{"formula": "Li4GeO4", "sg": "P-43m", "xc": "r²SCAN", "atomic volume [Å^3/atom]": 9, "experiment": "Li4GeO4 (Cmcm): volume = 9.60 Å³/atom (diffraction)"}
{"formula": "OsO4", "sg": "C2/c", "xc": "r²SCAN", "atomic volume [Å^3/atom]": 16, "experiment": "OsO4 (C2): volume = 16.43 Å³/atom (diffraction)"}
{"formula": "Ca2Ag3Pb intermetallic", "sg": "#187", "xc": "r²SCAN", "atomic volume [Å^3/atom]": 24}
{"formula": "AuPSe", "sg": "#148", "xc": "r²SCAN", "atomic volume [Å^3/atom]": 25}
{"formula": "NiAs-type IrTe", "xc": "PBE", "atomic volume [Å^3/atom]": 21, "experiment": "volume = 18.09 Å³/atom (diffraction)"}
{"formula": "nickel platinum fluoride NiPtF6", "sg": "#43", "xc": "PBE", "atomic volume [Å^3/atom]": 16, "experiment": "NiPtF6 (R-3): volume = 12.00 Å³/atom (diffraction)"}
{"formula": "Cs2P2Si", "sg": "#72", "xc": "PBE", "atomic volume [Å^3/atom]": 34, "experiment": "volume = 32.66 Å³/atom (diffraction)"}
{"formula": "BF6K2Na", "sg": "#225", "xc": "r²SCAN", "atomic volume [Å^3/atom]": 12}
{"formula": "ordered Cs0.5RbLi0.5WO4", "sg": "#164", "xc": "r²SCAN", "atomic volume [Å^3/atom]": 18}
{"formula": "AsFMgSr", "sg": "#129", "xc": "r²SCAN", "atomic volume [Å^3/atom]": 21}
{"formula": "CCl3N", "sg": "#36", "xc": "r2SCAN+D4", "atomic volume [Å^3/atom]": 23}
{"formula": "titanium vanadium chloride TiV2Cl6", "sg": "#15", "xc": "r2SCAN+rVV10", "atomic volume [Å^3/atom]": 21}
{"formula": "B6S6V7", "sg": "#148", "xc": "PBE", "atomic volume [Å^3/atom]": 12}
{"formula": "BaZn2BiSb", "sg": "Pnma", "xc": "r2SCAN+D3", "atomic volume [Å^3/atom]": 28}
{"formula": "ZnSn(BO3)2", "sg": "R-3", "xc": "HSE06", "atomic volume [Å^3/atom]": 10}
{"formula": "calcium magnesium cadmium arsenide CaMgCdAs2", "sg": "#156", "xc": "r²SCAN", "atomic volume [Å^3/atom]": 24}